| compound | space group | system | functional | result | measured |
|---|---|---|---|---|---|
| Al₄HfZrC₅ | Cm | - | GGA-PBE | cell length a 5.787 Å; b-axis lattice constant 3.341 Å; unit-cell parameter c 13.82 Å | - |
| Fe₂Co₃Ni₃ | P4̄m2 | - | GGA-PBEsol | cell length a 3.506 Å; unit-cell parameter c 6.875 Å | - |
| HfSe₂ | P3̄m1 | arsenic dopant on a selenium site (As_{Se}), -0.5% biaxial strain in the (0001) plane, 1/18 doping | PBE+D3(BJ) | cell length a 3.697 Å; unit-cell parameter c 6.035 Å; doped-site bond distance d_avg, averaged over the 3 nearest neighbours 2.638 Å; atomic volume change ΔΩ/Ω0 -0.897 % | - |
| ZrTa | Cmmm | - | GGA-PBEsol | cell length a 3.370 Å; b-axis lattice constant 4.727 Å; unit-cell parameter c 4.880 Å; calculated density 11.63 g/cc; ⟨dNN⟩ 2.903 Å; closest atom–atom distance 2.903 Å | - |
| CoVTe₄ | P6̄m2 | tungsten dopant on a vanadium site (W_{V}), 1 in every 4 substituted | rev-vdW-DF2 | cell length a 3.600 Å; unit-cell parameter c 12.89 Å; doped-site bond distance d_avg, averaged over the 6 nearest neighbours 2.730 Å; atomic volume change ΔΩ/Ω0 -0.339 % | - |
| ordered Hf₀.₇₅Ti₀.₂₅N | P1̄ | +1.5% biaxial strain in the (010) plane ({110} of the parent cubic lattice) | GGA-PBE | cell length a 3.144 Å; b-axis lattice constant 5.554 Å; unit-cell parameter c 5.588 Å | - |
| CaPb3 | Pm-3m | - | r²SCAN | cell length a 4.924 Å; calculated density 9.204 g/cc; ⟨dNN⟩ 3.482 Å; average distance between Ca and its 12 nearest neighbours 3.482 Å | a = 4.9 Å (cP4) |
| LuNiZnIn | F4̄3m | - | GGA-PBEsol | cell length a 6.461 Å; calculated density 10.19 g/cc; ⟨dNN⟩ 2.798 Å; closest atom–atom distance 2.798 Å | - |
| TiSnS₄ | P3m1 | tantalum dopant on a titanium site (Ta_{Ti}), 1 in every 4 substituted | PBE+D3(BJ) | cell length a 3.520 Å; unit-cell parameter c 11.56 Å; doped-site bond distance d_avg, averaged over the 6 nearest neighbours 2.472 Å; atomic volume change ΔΩ/Ω0 0.133 % | - |
| ordered Ga₀.₅Al₀.₅B₂N₃ | P3m1 | silicon dopant on a boron site (Si_{B}) (site 3 of 4), Si doping level: 6.25% | GGA-PBE | cell length a 2.787 Å; unit-cell parameter c 13.93 Å; doped-site bond distance d_avg, averaged over the 4 nearest neighbours 1.791 Å; atomic volume change ΔΩ/Ω0 2.191 % | - |
| Ti4Sb3 | I-43d | Sn substituting for Sb, 1 in 12 | GGA-PBEsol | cell length a 8.106 Å; doped-site bond distance d_avg, averaged over the 8 nearest neighbours 2.821 Å; atomic volume change ΔΩ/Ω0 0.001 % | - |
| Ba3Al3SiGe2 | R32 | - | GGA-PBE | cell length a 7.567 Å; unit-cell parameter c 15.54 Å; calculated density 4.307 g/cc; ⟨dNN⟩ 2.873 Å; closest atom–atom distance 2.491 Å | - |
| cubic BaZrO3 | Pm-3m | - | GGA-PBEsol | cell length a 4.180 Å; calculated density 6.290 g/cc; ⟨dNN⟩ 2.263 Å; average distance between Zr and its 6 nearest neighbours 2.090 Å | a = 4.193 Å (cubic perovskite), density 6.26 g/cm³ (cubic, theoretical (X-ray) density) |
| ordered In₀.₅Al₀.₅N | R3̄m | - | GGA-PBE | cell length a 3.103 Å; unit-cell parameter c 15.42 Å | - |
| Na₂HgO₂ | I4/mmm | lithium dopant on a sodium site (Li_{Na}), 1 in every 10 substituted | GGA-PBE | cell length a 3.438 Å; unit-cell parameter c 13.41 Å; doped-site bond distance d_avg, averaged over the 5 nearest neighbours 2.327 Å; atomic volume change ΔΩ/Ω0 -2.344 % | - |
| Na3BiO4 | P2/c | - | r²SCAN | cell length a 5.827 Å; b-axis lattice constant 6.668 Å; unit-cell parameter c 5.652 Å | a = 5.871, b = 6.696 Å (diffraction, on the paper's own axes) |